Within DFT-PBEsol, YPt2InBi [P4/nmm] (remark: without LO-TO splitting) is found to have a highest optical phonon frequency at Γ of 220 cm^-1.

When unstrained BaTiO3 (tetragonal perovskite, P4mm) is measured, the highest zone-centre phonon is 520 cm⁻¹ (powder, 300 K, Raman spectroscopy). cubic BaTiO3 (-3% isotropic strain within the (001) plane) was studied in MACE-MPA-0 (machine-learned potential) (remark: without LO-TO splitting), where its highest optical phonon frequency at Γ equals 484 cm^-1.

Within PET-OMat-S (machine-learned potential), Li3Bi [P6_3/mmc] (+2.4% [11-20] uniaxial strain, lateral dimensions fixed) (remark: without LO-TO splitting) is found to have a highest optical phonon frequency at Γ of 388 cm^-1.

Within rVV10, GeBi3SbS7 [P3m1] (remark: without LO-TO splitting) is found to have a highest optical phonon frequency at Γ of 259 cm^-1.

Measurements on Si0.5Ge0.5 (diamond-type random alloy, Fd-3m) find a highest zone-centre phonon of 490 cm⁻¹ (film, 300 K, Raman scattering). Within PW91, 2H-Si0.5Ge0.5 (remark: without LO-TO splitting) is found to have a highest optical phonon frequency at Γ of 397 cm^-1.

HfZrTi2S8 [C222] was studied in DFT-PBEsol (remark: without LO-TO splitting), where its highest optical phonon frequency at Γ equals 442 cm^-1.

Within DFT-PBEsol, ordered In0.5Ga0.5N [P3m1] (remark: without LO-TO splitting) is found to have a highest optical phonon frequency at Γ of 646 cm^-1.

Within DFT-PBEsol, SnSi5 [Imm2] (remark: without LO-TO splitting) is found to have a highest optical phonon frequency at Γ of 496 cm^-1.

In experiments on unstrained InSb (zincblende, F-43m), the highest zone-centre phonon is 179.6 cm⁻¹ (300 K, polarized micro-Raman). wurtzite InSb ([1-100] axis strained uniaxially by +2.4%) was studied in PBE+D3 (remark: without LO-TO splitting), where its highest optical phonon frequency at Γ equals 173 cm^-1.

When unstrained LiH (Fm-3m) is measured, the highest zone-centre phonon is 590.4 cm⁻¹ (zone-centre TO phonon). Within DFT-PBEsol, LiH [Fm-3m] (+1% biaxial strain in the (001) plane) (remark: without LO-TO splitting) is found to have a highest optical phonon frequency at Γ of 654 cm^-1.

HfMoN2 [P-6] was studied in PET-OMat-S (machine-learned potential) (remark: without LO-TO splitting), where its highest optical phonon frequency at Γ equals 672 cm^-1.

Within PET-MAD-S 1.6 (machine-learned potential), ordered Sn0.25Si0.25Ge0.5 [I-42d] (-3% biaxial strain in (001), no Poisson relaxation) (remark: without LO-TO splitting) is found to have a highest optical phonon frequency at Γ of 420 cm^-1.

Within PET-MAD-S 1.6 (machine-learned potential), ordered Ga0.5Al0.5As0.5Sb0.5 [R3m] (under an applied pressure of 3 GPa) (remark: without LO-TO splitting) is found to have a highest optical phonon frequency at Γ of 344 cm^-1.

LiMgAgSn [F-43m] was studied in PET-MAD-S 1.6 (machine-learned potential) (remark: without LO-TO splitting), where its highest optical phonon frequency at Γ equals 317 cm^-1.

Within MACE-MPA-0 (machine-learned potential), Ga2AlP2Sb [P3m1] (remark: without LO-TO splitting) is found to have a highest optical phonon frequency at Γ of 431 cm^-1.

Within DFT (LDA), Cu2HgBr4 [I-42m] (remark: without LO-TO splitting) is found to have a highest optical phonon frequency at Γ of 186 cm^-1.

MoNiSi [F-43m] (lattice fixed to that of MoIrSi) was studied in MACE-MPA-0 (machine-learned potential) (remark: without LO-TO splitting), where its highest optical phonon frequency at Γ equals 182 cm^-1.

Within PET-MAD-S 1.6 (machine-learned potential), Zr2N2O [I4/mmm] (at 3 GPa) (remark: without LO-TO splitting) is found to have a highest optical phonon frequency at Γ of 760 cm^-1.

Ti3NbN4 [Pm-3m] was studied in vdW-DF-C09 (remark: without LO-TO splitting), where its highest optical phonon frequency at Γ equals 593 cm^-1.

ordered Hf0.5Zr0.5SnO4 [Pmmm] was studied in DFT-PBE (remark: without LO-TO splitting), where its highest optical phonon frequency at Γ equals 751 cm^-1.

Within MACE-MPA-0 (machine-learned potential), AgCuBi2 [Immm] (remark: without LO-TO splitting) is found to have a highest optical phonon frequency at Γ of 152 cm^-1.

Within DFT-r2SCAN, MgBr2 [P4_2/mnm] (remark: without LO-TO splitting) is found to have a highest optical phonon frequency at Γ of 278 cm^-1.

Within DFT-PBEsol, SrAlGe [P-6m2] (remark: without LO-TO splitting) is found to have a highest optical phonon frequency at Γ of 355 cm^-1.

Within PET-OMat-S (machine-learned potential), ordered Zn0.5Cd0.5Te [P-4m2] (+3.6% isotropic strain within the (001) plane) (remark: without LO-TO splitting) is found to have a highest optical phonon frequency at Γ of 152 cm^-1.